O6Pb2PtZn in R3, No. 146, R3-type order, 74% pairs of dissimilar atoms; DFT (PBEsol); theoretical bandgap 1.41 eV
Ca2TiSnPN3 in Pm, +2.4% biaxial strain in the (001) plane; r2SCAN meta-GGA; E_strain 10.14 meV per atom; mean biaxial stress (tension positive) 4.399 GPa
InO7ScSi2 in Imma, No. 74, ε_biax = -1% in the (001) plane; r2SCAN meta-GGA; CBM effective mass 0.52 mₑ
HgIn4Pd in Fd-3m, No. 227; BEEF-vdW (remark: doubtful: it includes the strain energy of another functional's geometry); E − E(P4/mmm ordering) 1.733 meV per atom
CaCrMg2Se4 in Fmmm, No. 69; r2SCAN meta-GGA (remark: not the ground state); heat of formation -1.41 eV/atom
F3P in Ama2, No. 40; HSE06+D3; theoretical minimum vertical band gap 7.513 eV
CaLaSe2 in P4/mmm, No. 123, ε_biax = +1.5% in the (001) plane; DFT (PBEsol); theoretical bandgap 0.00 eV
BiNaS2 in R-3m, No. 166, R-3m before relaxation; HSE06 hybrid DFT; theoretical bandgap 2.15 eV [experiment: BiNaS2 (alloy, Fm-3m): band gap = 1.4 eV (nanostructure, optical absorption)]
Al9MoNiTa in R3, No. 146; PET-OMat-S (machine-learned potential); incompressibility 123 GPa
HfNi2Si2 in I4/mmm, No. 139, +1.5% [100] uniaxial strain, lateral dimensions fixed; vdW-DF2; DOS within ~0.2 eV of E_F 0.532 states/eV per atom; E_strain 2.013 meV per atom; σ (uniaxial, tension positive) 3.062 GPa
CGeLaZn2 in Cmcm, No. 63, ε_biax = -0.8% in the (001) plane; r2SCAN meta-GGA; DOS within ~0.2 eV of E_F 0.412 states/eV per atom; E_strain 1.125 meV per atom; mean biaxial stress (tension positive) -1.235 GPa
Ti2AlC in R3m; r2SCAN meta-GGA; mass density 4.035 g cm⁻³; mean NN distance 2.297 Å; lattice parameter a 3.049 Å; unit-cell parameter c 20.66 Å; average distance from the Al site to its 13 nearest neighbors 3.009 Å [experiment: Ti2AlC (211 MAX phase, P63/mmc): density = 4.1 g/cm³]
C3GeSi10 in R3m, No. 160; r2SCAN meta-GGA; mass density 2.888 g cm⁻³; mean NN distance 2.083 Å; lattice parameter a 3.515 Å; unit-cell parameter c 62.80 Å; average distance from the C site to its 4 nearest neighbors 2.015 Å
AgTaW2 in Fm-3m, No. 225; EAM (force field) (remark: doubtful: the cell is unstable against strain in DFT); arithmetic mean of the Voigt and Reuss shear moduli 95.35 GPa; polycrystalline Young's modulus (Hill) 254.2 GPa; second-order elastic constant C11 346.8 GPa; second-order elastic constant C12 206.8 GPa; second-order elastic constant C44 117.2 GPa; Hill-averaged Poisson ratio 0.333
ordered Cd0.8Hg0.2O in I4/m, No. 87; MACE-MPA-0 (machine-learned potential) (remark: without LO-TO splitting); highest optical phonon frequency at Γ 348 cm^-1
Mg3MnN2O in P4/mmm, No. 123; DFT (PBEsol) (remark: without LO-TO splitting); highest optical phonon frequency at Γ 746 cm^-1